First-principles data

Calculations on ordered GaSe0.75S0.25 (space group P3m1) with PBE+D3(BJ) yield an average volume per atom of 23.8 Å³/atom.

With PBE+D3(BJ), we obtain for La2Cl3I3 (space group Amm2) (-1.5% uniaxial strain along [100]) an average volume per atom of 31.2 Å³/atom.

Calculations on InAl5N6 (space group P31m) with PET-OMAD-S (machine-learned potential) yield an average volume per atom of 11.2 Å³/atom.

With SevenNet-0 (machine-learned potential), we obtain for LiZn2Pt (space group Fm-3m) an average volume per atom of 14.3 Å³/atom.

Experimentally, TlF (Pma2) has a volume of 20.52 Å³/atom (diffraction). Calculations on TlF (space group Fm-3m) with MACE-MPA-0 (machine-learned potential) yield an average volume per atom of 22.9 Å³/atom.

With PW91, we obtain for cubic Laves phase Ir2Sr (+2% biaxial strain parallel to (001)) an average volume per atom of 19.8 Å³/atom.

Calculations on Al2GaIn2P5 (space group Cm) (-1% biaxial strain parallel to (010)) with WC yield an average volume per atom of 22.3 Å³/atom.

With PET-OMat-S (machine-learned potential), we obtain for ordered GaP0.8As0.2 (space group R3m) an average volume per atom of 21.4 Å³/atom.

Calculations on Ti3VC2N2 (space group R3m) with r²SCAN yield an average volume per atom of 9.6 Å³/atom.

Calculations on MgZnNI (space group R3m) (at 8 GPa) with MACE-MPA-0 (machine-learned potential) yield an average volume per atom of 15.9 Å³/atom.

With GGA-PBE, we obtain for AgK5Te3 (space group P-62m) an average volume per atom of 45.1 Å³/atom.

When Al2Au (Fm-3m) at ambient pressure is measured, the volume is 18.00 Å³/atom (diffraction). With MS2, we obtain for purple gold (Al2Au) (P = 12 GPa) an average volume per atom of 16.7 Å³/atom.